Computed values

Crystal	Symmetry	Case	Method	Remark	Result	experimental value
Al2CaO4	P21/m, #11	-	rev-vdW-DF2	-	computed widest gap near the Fermi level 5.098 eV; computed gap between filled and empty levels 5.098 eV	-
Pb3SrTe4	Cmmm, #65	V_{Te}^× defect (next to 5 Pb and 1 Sr), simulation box of 32 atoms	HSE06	-	computed widest gap near the Fermi level 0.706 eV; computed gap between filled and empty levels 0.706 eV	-
VTiO3	R3c, #161	Mn_{V} defect, substituted fraction x = 1/8	B3LYP	-	computed widest gap near the Fermi level 1.285 eV; computed gap between filled and empty levels 1.285 eV; net spin moment of the cell 2 μB; largest spin moment on one atom 4.427 μB	-
scheelite-type YVO4	I41/a	Ni substituting for V, 25% Ni	HSE06	doubtful: two programs disagree under PBEsol	computed widest gap near the Fermi level 1.102 eV; net spin moment of the cell 5 μB; largest spin moment on one atom 2.141 μB	undoped YVO4 (I41/amd): band gap = 3.5 eV
Hg2Cd3MgTe6	P1, #1	Ga_{Hg} defect (site 1 of 2), substituted fraction x = 1/4	HSE06	-	computed widest gap near the Fermi level 0.596 eV; computed gap between filled and empty levels 0.000 eV	-
B1 CdS	-	Sb_{Cd} defect, x_Sb = 6.25%	HSE06	-	computed widest gap near the Fermi level 0.524 eV; computed gap between filled and empty levels 0.000 eV	undoped CdS (wurtzite, zincblende): band gap = 2.42 eV (300 K, direct)
ZnS	P3m1, #156	C_{S} defect (site 8 of 8), substituted fraction x = 1/24	RS-DDH	doubtful: the moment doesn't fit the electron count, so bands are partly filled on this k-mesh	computed widest gap near the Fermi level 2.018 eV; computed gap between filled and empty levels 0.000 eV; net spin moment of the cell 1 μB; largest spin moment on one atom 0.467 μB	undoped ZnS (sphalerite, F-43m): band gap = 3.7 eV (0 K)
ordered Cd0.75Zn0.25Se0.25Te0.75	Pm, #6	V_{Cd}^× defect (next to 1 Se and 3 Te), simulation box of 32 atoms	HSE06	-	computed widest gap near the Fermi level 1.472 eV; computed gap between filled and empty levels 0.000 eV	-
wolframite-type MoMgO4	-	Te_{Mo} defect, x_Te = 25%	HSE06	-	computed widest gap near the Fermi level 4.141 eV; computed gap between filled and empty levels 4.141 eV	undoped MoMgO4 (C2/m): band gap = 4.97 eV (single crystal, optical absorption edge)
TiNa2TeO6	R3, #146	-	HSE06	-	computed widest gap near the Fermi level 4.399 eV; computed gap between filled and empty levels 4.399 eV	-
chalcopyrite AlCuTe2	-	-	WC	-	computed widest gap near the Fermi level 1.266 eV; computed gap between filled and empty levels 1.266 eV	band gap = 2.06 eV
open-framework Si (Si24)	-	S_{Si} defect (site 1 of 3), substituted fraction x = 1/60	HSE06	-	computed widest gap near the Fermi level 0.480 eV; computed gap between filled and empty levels 0.082 eV	undoped Si (Cmcm): band gap = 1.29 eV (powder, optical absorption edge)